[r²SCAN+D4] K2MgH3F (Immm, #71), at 4.5 GPa: static dielectric constant κ = 6
[r2SCAN] ZrSc5Ru2Pt4 (I4/mmm): volumetric mass density = 10.34 g/cm³, nearest-neighbor distance averaged over all atoms = 2.802 Å, lattice parameter a = 4.696 Å, cell parameter along the c axis = 18.92 Å, average bond length from Sc to its 8 closest atoms = 2.830 Å, average bond length from Zr to its 8 closest atoms = 2.820 Å
[r2SCAN] BaZnAgSnGe (Imm2, #44): DOS within ~0.2 eV of E_F = 0.295 states/eV per atom
[rVV10] Sb2Se2Te (R3m, #160), -3% uniaxial strain along [0001]: mean atomic volume = 30 Å^3/atom [experiment: unstrained Sb2Se2Te (R3m): volume = 28.79 Å³/atom (diffraction)]
[PBEsol] Ba2LaO3F (P4/nmm, #129): mean atomic volume = 20 Å^3/atom
[SCAN+rVV10] In5Sb3As2 (C2, #5): mean atomic volume = 32 Å^3/atom
[PBEsol] InAl3P2Bi2 (Cmm2, #35): DOS within ~0.2 eV of E_F = 0.054 states/eV per atom, Hill-averaged shear modulus G_H = 26.99 GPa, Hill Young's modulus E_H = 69.89 GPa, ν (Hill average) = 0.295, polycrystalline longitudinal elastic wave velocity v_l = 4.211 km s⁻¹, transverse sound velocity v_t of the polycrystalline aggregate = 2.271 km s⁻¹
[HISS+SOC] Ag2InGaSeTe3 (P1), at 4 GPa: theoretical band-gap energy = 1.5 eV